Calculated properties

SrAuBi (P-6m2) | DFT (r2SCAN) | modulus of rigidity 17 GPa | Young's modulus E 44 GPa
KAgNi2F6 (P4/mmm) | r2SCAN linear response | spin-wave bandwidth (linear response) 115 meV | Curie-Weiss temperature from linear response -424 K | magnon velocity vm calculated by the linear-response method 40.3 km s⁻¹ | mean-field T_N from linear-response exchange constants 417 K
NHCl4 (P-1) | r2SCAN+D3 | magnetic moment 0.00 μB/atom
RbAgHgO2 (C2/c), no spin | r2SCAN+rVV10 | average volume per atom 20.4 Å^3/atom
NaNbO3 (I-42d) | DFT (r2SCAN) | theoretical density 3.84 g/cm³ | cohesive energy of the solid 5.83 eV per atom [measured: NaNbO3 (orthorhombic, Pbcm): density 4.55 g/cm³]
Sr2InTaO6 (I4/m) | DFT-PBE | theoretical density 6.82 g/cm³ | cohesive energy of the solid 5.90 eV per atom
MnCuZn2 (Fm-3m) | DFT (r2SCAN) | modulus of rigidity 37 GPa | Young's modulus E 100 GPa
CrV2SbO8 (C2/m) | r2SCAN+U | E_f -2.23 eV per atom
PI3·H2O (Cm) | optB86b-vdW | E_f -0.41 eV per atom
Ni3Cr2F12 (R-3) | DFT-PBE | calculated Eg (direct) 0.63 eV
CdFeO3 (Pnma) | r2SCAN+U | magnetic moment 0.80 μB/atom
CdP4 (P21/c) | r2SCAN+rVV10 | modulus of rigidity 33 GPa | Young's modulus E 86 GPa
chalcopyrite AgInSe2 (I-42d) | hybrid DFT (HSE06) | magnetic moment 0.00 μB/atom
K2B2S3O13 (P1) | DFT (r2SCAN) | theoretical density 2.16 g/cm³ | energy relative to the most stable decomposition products 27 meV atom⁻¹ | cohesive energy of the solid 4.87 eV per atom
Pd8In (I4/mmm) | DFT-PBE | average volume per atom 15.8 Å^3/atom
FeAu2(CN)4 (C2/m) | DFT (r2SCAN) | site magnetic moment (max.) 3.38 Bohr magnetons | magnetization 0.00 T | lowest energy among non-FM spin configurations, referenced to FM -73 meV per magnetic atom
ordered PtSn0.5Si0.5 (P21/m) | DFT (r2SCAN) | E_f -0.60 eV per atom
Ca2PaSi6 (P-3m1) | DFT-PBEsol | theoretical density 4.19 g/cm³ | N(EF) 0.82 per eV per atom
Hf5Sn2S12 (C2/m), no spin | DFT-PBE | theoretical density 4.29 g/cm³ | cohesive energy of the solid 5.28 eV per atom
t-ZrO2 | DFT (r2SCAN) | bulk modulus B0 188 GPa [measured: ZrO2 (ZrO2 type, 7-coordinated, P21/c): bulk modulus 210 GPa]
CdHfF6 (R-3) | r2SCAN+U | average volume per atom 16.8 Å^3/atom
BiF3 (R-3) | DFT-PBE | average volume per atom 45.1 Å^3/atom [measured: BiF3 (Fm-3m): volume 12.10 Å³/atom (295 K, diffraction)]
Gd2O3 (Pnma) | DFT-PBE | E_f -3.36 eV per atom [measured: Gd2O3 (Ia-3): formation enthalpy -1817 kJ/mol, or -3.766 eV/atom]
LiScZrO4 (P21) | hybrid DFT (HSE06) | calculated Eg (direct) 5.96 eV
Ba5Bi2O9Cl2 (R32) | hybrid DFT (HSE06) | calculated band gap Eg 2.02 eV
Na3AuF4 (P-3m1) | DD-RSH-CAM with spin-orbit coupling | calculated difference between the lowest direct and fundamental band gaps (E_dir − Eg) in DD-RSH-CAM 0.63 eV
NaFeH3 (Pm-3m) | DFT-PBEsol | average volume per atom 7.8 Å^3/atom
Th3O4S2 (I4/mmm) | the Wannier-Mott model (on r2SCAN's masses and permittivity) (remark: by the Wannier-Mott model) | calculated binding energy of the exciton associated with the optical gap 0.11 eV
NaCoNiAs2 (I-4m2) | DFT (r2SCAN) | magnetic moment 0.00 μB/atom
NaBeAs (P4/nmm) | HSEsol | average volume per atom 16.9 Å^3/atom [measured: NaBeAs (P63/mmc): volume 18.85 Å³/atom (diffraction)]
MgP4 (C2/c) | r2SCAN+rVV10 | theoretical density 2.53 g/cm³ | cohesive energy of the solid 3.53 eV per atom [measured: MgP4 (CdP4 type, P21/c): density 2.56 g/cm³ (powder, directly measured density)]
Cu(OH)Cl (P21/c) | a test of r2SCAN's magnetic order (no splitting calculated) | mean altermagnetic spin-splitting energy calculated with the HSE06 hybrid functional 0.000 eV